First-principles data

compound	space group	system	theory	average volume per atom [Å³ per atom]	experiment
tetragonal Mn<sub>3</sub>FeNi<sub>12</sub>	P4/mmm	-	LDA	10.3	-
Ti3NbC4	P-43m	+1% uniaxial strain along [110]	SevenNet-l3i5 (machine-learned potential)	13.5	-
hexagonal WC	P6<sub>3</sub>/mmc	at p = 10 GPa	CHGNet 0.3.0 (machine-learned potential)	10.4	WC (P-6m2) at ambient pressure: volume = 10.38 Å³/atom (diffraction)
trigonal NiPtAsI	P3m1	at p = 2 GPa	MACE-MPA-0 (machine-learned potential)	19.4	-
MgCdSSe	P3m1	-	r²SCAN	25.7	-
trigonal Hf<sub>2</sub>VO<sub>6</sub>	P-3m1	-	PBEsol	10.0	-
tetragonal Li<sub>2</sub>TiWO<sub>6</sub>	P4/m	-	MACE-MPA-0 (machine-learned potential)	11.0	-
monoclinic In<sub>3</sub>GaP<sub>2</sub>As<sub>2</sub>	Cm	+4.5% equibiaxial strain in (001)	PET-OMAD-S (machine-learned potential)	26.6	-